With PBEsol, we obtain for Cr<sub>3</sub>N<sub>7</sub>Ti<sub>2</sub>Zr<sub>2</sub> (R3m, No. 160) a calculated bandgap energy of 0.00 eV.
Calculations on AuNa<sub>3</sub>Te<sub>2</sub> (I4<sub>1</sub>32, No. 214) (+1.2% uniaxial strain along [111]) with GLLB-SC yield a calculated direct band gap of 3.844 eV.
With LDA, we obtain for Hf<sub>2</sub>S<sub>5</sub>SeV (Cm, No. 8) an average DOS within approximately ±0.2 eV of the Fermi level of 0.477 states/eV per atom, a spin polarization near the Fermi level of 95.83 % and a highest spin moment of any atom of 0.979 μ_B.
Calculations on C<sub>6</sub>Si<sub>3</sub>Ti<sub>2</sub>V (P3m1, No. 156) (at 4 GPa) with HSE06 yield an average DOS within approximately ±0.4 eV of the Fermi level of 0.178 states/eV per atom.
With r²SCAN+D3(BJ)-ATM, we obtain for Ca2Ti2SnO8 (C2/m) (+3% uniaxial strain along [001]) a strain-induced change in total energy of 7.025 meV per atom and a stress along the uniaxial loading direction (positive for tension) of 5.948 GPa.
Calculations on HgS<sub>3</sub>Se<sub>2</sub>Zn<sub>4</sub> (Imm2, No. 44) (+1.2% biaxial strain in the (100) plane) with HSE06 yield a calculated bandgap energy of 1.90 eV.
With PET-MAD-S 1.6 (machine-learned potential), we obtain for cubic NiP2 (Pa-3) a volume per atom of 13.5 Å^3/atom. Experiment gives NiP2 (C2/c) a volume of 14.50 Å³/atom (diffraction).
With r2SCAN, we obtain for pyrite-type N<sub>2</sub>Si (remark: doubtful) a harmonic mean of the directional hole effective masses of 0.711 mₑ.
With PET-MAD-S 1.6 (machine-learned potential), we obtain for Ru<sub>2</sub>Ta (P6<sub>4</sub>22, No. 181) an E<sub>form</sub> of -0.13 eV/atom.
With PBEsol+U, we obtain for Cu<sub>2</sub>Si<sub>2</sub>Y (I4/mmm, No. 139) (at 16 GPa) an average DOS within approximately ±0.2 eV of the Fermi level of 0.220 states/eV per atom.
Calculations on MnP-type AsMo with PET-MAD-S 1.6 (machine-learned potential) yield a volume per atom of 16.4 Å^3/atom.
With GLLB-SC, we obtain for Sc2CF2 (R-3m) (+0.75% shear strain between [11-20] and [0001]) (remark: doubtful: the result may have an error that comes from the set-up or the analysis) an electron effective mass m* of 0.74 mₑ.
Calculations on AuCuK<sub>2</sub>Se<sub>2</sub> (C2/m, No. 12) with PBEsol yield a volume per atom of 30.4 Å^3/atom.
Calculations on Pd5ZnBi (P4/mmm) (+2% biaxial strain in the (001) plane) with AM05 (remark: doubtful) yield an average DOS within approximately ±0.2 eV of the Fermi level of 0.630 states/eV per atom.
Calculations on B<sub>4</sub>CCl<sub>6</sub>O (R3m, No. 160) (+1.5% shear strain between [11-20] and [0001]) with r²SCAN+D3(BJ) yield a strain-induced change in total energy of 0.058 meV per atom and a shear stress of 0.057 GPa.
With PBEsol, we obtain for Al<sub>5</sub>NbTi<sub>2</sub> (I4/mmm, No. 139) (+4.5% shear strain between [100] and [001]) an average DOS within approximately ±0.2 eV of the Fermi level of 0.632 states/eV per atom, a strain-induced change in total energy of 11.06 meV per atom and a shear stress of 4.995 GPa.
Calculations on Cd<sub>2</sub>HgPbSe<sub>4</sub> (C2, No. 5) with PBEsol yield an energy relative to the I-42m ordering of 1.262 meV per atom.
Calculations on CNaO5Pu (No. 194) (+3.6% biaxial (11-20) strain at constant perpendicular cell length) with r2SCAN (remark: doubtful) yield an electron effective mass m* of 5.53 mₑ.
With MS-PBEl, we obtain for Co<sub>5</sub>Ni<sub>4</sub>Rh (P3m1, No. 156) (-2.25% biaxial strain in the (0001) plane, other dimensions held) a calculated bandgap energy of 0.00 eV.
With PBEsol, we obtain for GaIn<sub>2</sub>N<sub>5</sub>Sc<sub>2</sub> (R3m, No. 160) (at 5 GPa) an electron effective mass m* of 0.47 mₑ.
With r2SCAN, we obtain for F<sub>2</sub>O<sub>9</sub>Pb<sub>2</sub>Ti<sub>4</sub> (C2/m, No. 12) (-2% biaxial strain in the (010) plane) a volume per atom of 12.2 Å^3/atom.
With HSE06+D3, we obtain for face-centered cubic Ar (at 4 GPa) a volume per atom of 27.2 Å^3/atom.
With TASK, we obtain for hexachlorobenzene (C<sub>6</sub>Cl<sub>6</sub>) (+1% biaxial strain in the (100) plane) (remark: doubtful) a harmonic mean of the directional hole effective masses of 4.163 mₑ.
With r²SCAN+rVV10, we obtain for Ge<sub>2</sub>MnTe<sub>4</sub> (R-3m, No. 166) (+1.5% biaxial strain in the (0001) plane, other dimensions held) a magnetization M of 0.50 μ_B/atom.
Calculations on B<sub>6</sub>Mg (Pm-3m, No. 221) with HSE06 yield a calculated direct band gap of 1.310 eV.
With HSEsol, we obtain for AlCa<sub>2</sub>Ga<sub>3</sub>Zn<sub>4</sub> (C222, No. 21) (on the lattice of Ca2Zn4AlSn3) a calculated bandgap energy of 0.00 eV.
Calculations on MoTa<sub>4</sub>Ti (F-43m, No. 216) with TPSS yield an average DOS within approximately ±0.2 eV of the Fermi level of 1.308 states/eV per atom.
With OFR2, we obtain for V6CoPd (Pm-3) a volume per atom of 12.8 Å^3/atom.
Calculations on H<sub>6</sub>MgSr<sub>2</sub> (P-3m1, No. 164) with mBEEF yield a volume per atom of 12.6 Å^3/atom.
Calculations on GeNi<sub>6</sub>Sc<sub>4</sub>Si (P-3m1, No. 164) (-1.6% uniaxial strain along [11-20]) with r2SCAN yield an average DOS within approximately ±0.4 eV of the Fermi level of 0.553 states/eV per atom, a strain-induced change in total energy of 2.787 meV per atom and a stress along the uniaxial loading direction (positive for tension) of -4.083 GPa.
With LDA, we obtain for Ge<sub>4</sub>Ir<sub>8</sub>Li<sub>3</sub>Mg (I4/mmm, No. 139) (remark: doubtful: it includes the strain energy of another functional's geometry) an E<sub>form</sub> of -0.27 eV/atom.
Calculations on In<sub>4</sub>NiPd (P4/mmm, No. 123) (on the lattice of PdAuIn4) with MS-PBEl yield an average DOS within approximately ±0.2 eV of the Fermi level of 0.479 states/eV per atom.